{"compound": "orthorhombic Al5As4Sb", "space_group": "Imm2", "system": "(001) plane strained biaxially by +2.4%", "method": "PET-MAD-S 1.6 (machine-learned potential)", "V/N [Å³/atom]": 24.7}
{"compound": "rhombohedral AuSr2P", "space_group": "R3m", "method": "DFT-PBEsol", "remark": "without LO-TO splitting", "top zone-centre optical mode [cm^-1]": 219}
{"compound": "rhombohedral GaHgSbS", "space_group": "R3m", "method": "PBEsol+D3(BJ)", "frequency of the lowest Γ-point optical mode (negative values denote imaginary frequencies) [cm^-1]": 33.27}
{"compound": "orthorhombic Ga4Ti2Hf", "space_group": "Immm", "system": "at 4 gigapascals", "method": "DFT-r2SCAN", "length of lattice vector a [angstrom]": 3.137, "unit-cell edge length b [angstrom]": 4.067, "lattice constant c [angstrom]": 17.45, "mass per unit volume [g cm⁻³]": 8.252, "average nearest-neighbor distance ⟨dNN⟩ [angstrom]": 2.560, "shortest center-to-vertex distance in the Hf coordination polyhedron [angstrom]": 2.845}
{"compound": "rhombohedral Hg4SnSe2Te3", "space_group": "R3m", "method": "r2SCAN-L", "calculated energy band gap [eV]": 0.00}
{"compound": "cubic WSe3", "space_group": "Pm-3m", "method": "rev-vdW-DF2", "mass per unit volume [g cm⁻³]": 5.848, "average nearest-neighbor distance ⟨dNN⟩ [angstrom]": 2.463, "length of lattice vector a [angstrom]": 4.925, "minimum W–neighbor distance d_min [angstrom]": 2.463}
{"compound": "tetragonal MoNb4V4", "space_group": "I4/mmm", "method": "DFT-PBEsol", "DOS within ~0.2 eV of EF [states/eV per atom]": 1.383}
{"compound": "CdSb4Te7", "space_group": "P-3m1", "method": "r2SCAN+rVV10", "remark": "doubtful: the gap is so narrow that the bands may be inverted", "hole effective mass (harmonic mean over directions) [mₑ]": 0.158}
{"compound": "PbNb6O16", "space_group": "Amm2", "method": "DFT-HSE06", "remark": "doubtful", "hole effective mass (harmonic mean over directions) [mₑ]": 1.796}
{"compound": "cubic RhCoRu6", "space_group": "Pm-3", "method": "DFT-PBEsol", "remark": "doubtful", "net magnetization [μB/atom]": 0.08}
{"compound": "hexagonal Na3Ba3Sb2Bi", "space_group": "P-62m", "method": "DFT-r2SCAN", "frequency of the lowest Γ-point optical mode (negative values denote imaginary frequencies) [cm^-1]": 59.41}
{"compound": "Nb2Sn3S2Se8", "space_group": "P3m1", "method": "PET-OMat-S (machine-learned potential)", "remark": "doubtful: it includes the strain energy of another functional's geometry", "enthalpy of formation [eV atom⁻¹]": -0.49}
{"compound": "rhombohedral BiCa2I", "space_group": "R-3m", "system": "ordered, space group P2/m, 50% unlike pairs", "method": "MACE-MPA-0 (machine-learned potential)", "energy relative to the ordered R-3m structure [meV per atom]": 0.002}
{"compound": "tetragonal Na4TeO5", "space_group": "I4", "system": "(110) plane strained biaxially by -0.5%", "method": "SCAN", "calculated energy band gap [eV]": 2.30}
{"compound": "rhombohedral CaSrO2", "space_group": "R-3m", "system": "(0001) plane strained biaxially by -1%", "method": "DFT-PBEsol", "V/N [Å³/atom]": 15.0}
{"compound": "CaSc2Te4", "space_group": "I422", "method": "DFT-HSE06", "mass per unit volume [g cm⁻³]": 4.417, "average nearest-neighbor distance ⟨dNN⟩ [angstrom]": 2.898, "length of lattice vector a [angstrom]": 8.134, "lattice constant c [angstrom]": 7.278, "avg. NN distance at the Sc site (4 neighbors) [angstrom]": 2.800}
{"compound": "cubic Be2Ge", "space_group": "Fm-3m", "method": "SevenNet-0 (machine-learned potential)", "B0 [GPa]": 89}
{"compound": "orthorhombic In3AuSr4", "space_group": "Pmm2", "method": "SevenNet-0 (machine-learned potential)", "frequency of the lowest Γ-point optical mode (negative values denote imaginary frequencies) [cm^-1]": 25.32}
{"compound": "orthorhombic In8P3Sb5", "space_group": "C222", "method": "DFT-r2SCAN", "enthalpy of formation [eV atom⁻¹]": 0.06}
{"compound": "monoclinic CrNb5N6", "space_group": "C2/m", "method": "DFT-HSE06", "remark": "not the ground state", "enthalpy of formation [eV atom⁻¹]": -0.99}
{"compound": "cubic ZnN", "space_group": "F-43m", "system": "constrained to the CoN lattice", "method": "DFT-PBEsol", "power reflection coefficient at 589 nm [%]": 92.89, "refractive index at a wavelength of 589 nm": 0.258, "k at 589 nm": 3.595, "refractive index at a wavelength of 193 nm": 1.972, "k at 193 nm": 0.380}
{"compound": "monoclinic Si3GeC6", "space_group": "Cm", "system": "-1.2% strain applied along the [100] axis", "method": "DFT-PBEsol", "calculated direct gap Eg,dir [eV]": 0.902}
{"compound": "La3Ni2S6", "space_group": "I4/mmm", "system": "+1.2% biaxial strain in the (001) plane", "method": "DFT-r2SCAN", "length of lattice vector a [angstrom]": 4.694, "lattice constant c [angstrom]": 22.29, "mass per unit volume [g cm⁻³]": 4.911, "average nearest-neighbor distance ⟨dNN⟩ [angstrom]": 2.587, "shortest center-to-vertex distance in the Ni coordination polyhedron [angstrom]": 2.375, "longest Ni–neighbour distance in the first coordination sphere [angstrom]": 2.375}
{"compound": "monoclinic PdPt3Se8", "space_group": "P2/m", "method": "GFN1-xTB (tight binding)", "DOS within ~0.4 eV of EF [states/eV per atom]": 0.189}
{"compound": "hexagonal ZnAu5", "space_group": "P-62m", "method": "DFT-PBEsol", "V/N [Å³/atom]": 16.5}
{"compound": "tetragonal CuAgCo2", "space_group": "I-4m2", "method": "SevenNet-l3i5 (machine-learned potential)", "B0 [GPa]": 152}
{"compound": "trigonal Bi2Hg", "space_group": "P-3m1", "method": "DFT-HSE06", "remark": "doubtful: it relaxed to a cell whose proportions differ from the given one's by over 8%", "calculated energy band gap [eV]": 0.00}
{"compound": "Heusler GaRu2Ti", "space_group": "Fm-3m", "method": "DFT-PBEsol", "B0 [GPa]": 236}
{"compound": "cubic CoLiC4O4", "space_group": "P-43m", "system": "at 8 gigapascals", "method": "DFT (LDA)", "V/N [Å³/atom]": 14.6}
{"compound": "orthorhombic In4AuAgYb2", "space_group": "Amm2", "system": "+1.5% strain applied along the [010] axis", "method": "DFT-r2SCAN", "remark": "doubtful: the average over energy may be far from the value at the Fermi level itself, and can even change the other way", "DOS within ~0.2 eV of EF [states/eV per atom]": 2.215}
{"compound": "triclinic C6H8O4", "space_group": "P1", "system": "at 2 gigapascals", "method": "r2SCAN+D3(BJ)", "remark": "doubtful", "hole effective mass (harmonic mean over directions) [mₑ]": 3.725}
{"compound": "β-PbCsBr3", "system": "-1% strain applied along the [001] axis", "method": "PET-MAD-S 1.6 (machine-learned potential)", "V/N [Å³/atom]": 40.5, "lab value": "unstrained PbCsBr3 (Pnma): volume = 39.66 Å³/atom (293 K, diffraction)"}